Calculated properties

DFT-r2SCAN gives WCoSi (P4122) a formation enthalpy of -0.3 eV atom⁻¹.
DFT-r2SCAN gives ZrMnIr₂ (Pmmm) an atomic volume of 16 Å^3/atom.
DFT-PBE gives Ta₅Os₂Al (I4/mmm) a crystallographic density Dx of 16.28 g cm⁻³, a ΔE vs. competing phases of 113 meV/atom, a cohesive energy Ec of 7.86 eV atom⁻¹ and a Fermi-level density of states of 0.73 per eV per atom.
DFT-r2SCAN gives ZrZnAl₂ (P4/mmm) a net magnetic moment μ of 0.0 Bohr magnetons per atom.
PBE0 predicts that RbAuF4 (I4/mcm) has a calculated Eg (direct) of 5.66 eV, a crystallographic density Dx of 4.97 g cm⁻³ and a ΔE vs. competing phases of -110 meV/atom. When it is measured, the density is 5.25 g/cm³ (KBrF4 type, powder, X-ray density).
DFT-PBE predicts that perovskite ErGaO₃ has an atomic volume of 11 Å^3/atom.
HSEsol predicts that In₃SnTeBr₃ (Pmm2) has a calculated band gap of 0.7 eV.
DFT-r2SCAN gives Rb₂AgF₄ (Cmce) an atomic volume of 19 Å^3/atom.
DFT-r2SCAN gives Fe₅Rh₇ (P4/mmm) a maximum local magnetic moment of 3.44 μB, a saturation magnetization of 1.75 T, an absolute value of the spin polarization at EF of 69 % and a ferromagnetic stabilization energy relative to the lowest competing magnetic order of 23 meV per magnetic atom.
DFT-r2SCAN predicts that LiGe₄P₃ (Amm2) has an atomic volume of 21 Å^3/atom.
DFT-r2SCAN gives Na₂CdS₂ (Iba2) an atomic volume of 24 Å^3/atom.
DFT-r2SCAN gives LiSi₂BO₆ (P1) an atomic volume of 11 Å^3/atom. As measured, LiSi2BO6 (P21) has a volume of 11.12 Å³/atom (diffraction).
r²SCAN+rVV10 gives lead orthophosphate (C2/m) a formation enthalpy of -2.1 eV atom⁻¹. As measured, Pb3(PO4)2 (C2/c) has a formation enthalpy of -620.3 kcal/mol, or -2.069 eV/atom (single crystal, 298 K).
r²SCAN+U predicts that caesium permanganate (Pnma) has a calculated band gap of 2.4 eV.
DFT-HSE06 predicts that Lu(OH)3 (P63/m) has a calculated Eg (direct) of 5.49 eV.
a study of an altermagnet's splitting in HSE06 (with r²SCAN's k-mesh correction) gives Ag₂Fe₂TeSe₃ (C2) (remark: from a coarse k-mesh) a mean AM spin splitting at the HSE06 level of 0.095 eV.